Simulation summary

According to DFT (PBEsol), InVO4 (I41/a) (on the lattice of YVO4) has a lowest optical phonon at the zone centre (negative if imaginary) of 105.0 cm⁻¹, a mean electronic relative permittivity of 6.018 and a long-wavelength refractive index (mean over directions) of 2.453. According to MACE-MPA-0 (machine-learned potential), Hg2Ta2O7 pyrochlore has a bulk modulus of 151 GPa. In experiments on CuCl2 (C2/m), the formation enthalpy is -51.63 kcal/mol, or -0.7463 eV/atom. At the MACE-MPA-0 (machine-learned potential) level, cupric chloride (CuCl2) (#123) (remark: doubtful: it includes the strain energy of another functional's geometry) shows a formation energy of -0.5 eV/atom. Experiment gives unstrained NbOCl3 (P-421m) a volume of 23.43 Å³/atom (diffraction). According to r2SCAN+D3(BJ), niobium(V) oxychloride (NbOCl3) (#113) (+2.4% uniaxial strain along [100]) has a volume of 23 Å³/atom. At the vdW-DF-cx level, WMoSTe3 (#26) shows a mean electron effective mass of 0.57 m_e. According to DFT-LDA, Cu2In2SSe3 (#5) (+4.5% biaxial strain in the (100) plane) has a lattice constant a of 12.16 Å, a lattice constant b of 5.889 Å, a lattice constant c of 5.899 Å, a density of 5.623 g/cm³, a mean distance to the nearest neighbour of 2.375 Å and a shortest distance from Se to its first shell of neighbours of 2.398 Å. As measured, GeSb2Te4 (stable, layered, R-3m) at ambient pressure has a density of 6.467 g/cm³ (calculated from lattice parameters). According to DFT (PBE), GST-124 (GeSb2Te4) (#119) (at 2 GPa) has a lattice constant a of 6.023 Å, a lattice constant c of 11.86 Å, a density of 6.379 g/cm³, a mean distance to the nearest neighbour of 2.969 Å, a shortest distance from Sb to its first shell of neighbours of 3.012 Å and a longest distance from Sb to its first shell of neighbours of 3.055 Å. At the DFT (PBEsol) level, MnFe2 (C2/m) (-1.5% uniaxial strain along [100]) (remark: doubtful) shows a lattice constant a of 4.207 Å, a lattice constant b of 2.439 Å, a lattice constant c of 6.012 Å, a density of 8.972 g/cm³, a mean distance to the nearest neighbour of 2.419 Å and a shortest distance from Mn to its first shell of neighbours of 2.431 Å. According to DFT-LDA, W4S3Se5 (#156) (+2% biaxial strain in the (0001) plane) (remark: doubtful: the gap is so narrow that the bands may be inverted) has a hole mass (harmonic mean over directions) of 0.699 m_e. At the DFT (PBEsol) level, Pb2GaSbO6 (#123) shows a hole mass (harmonic mean over directions) of 0.775 m_e. When BaTiO3 (cubic perovskite, Pm-3m) at ambient pressure is measured, the bulk modulus is 200 GPa. At the rigid-ion Morse (force field) level, cubic barium titanium oxide (#221) (at 4 GPa, started as Pm-3m) shows a bulk modulus of 181 GPa. According to DFT (PBEsol), HCrO2 (#6) (-1.2% uniaxial strain along [001]) has a net magnetic moment of 0.0 μB/atom. At the r2SCAN meta-GGA level, PbNbVO6 (R3) shows a net magnetic moment of 0.0 μB/atom. According to PET-OMAD-S (machine-learned potential), ZrTa3Nb4N8 (P3m1) has an elastic constant C44 of 179.0 GPa, a Poisson's ratio (Hill average) of 0.261, a longitudinal speed of sound in a polycrystal of 6.842 km/s, a transverse speed of sound in a polycrystal of 3.893 km/s and an elastic Debye temperature of 586.8 K. According to PET-OMAD-S (machine-learned potential), TiNb4C2N3 (#166) (at 2.5 GPa) has a volume of 10 Å³/atom. According to DFT (PBE), the platinum zinc tin antimonide Pt3Zn3SnSb (#25) has a volume of 17 Å³/atom.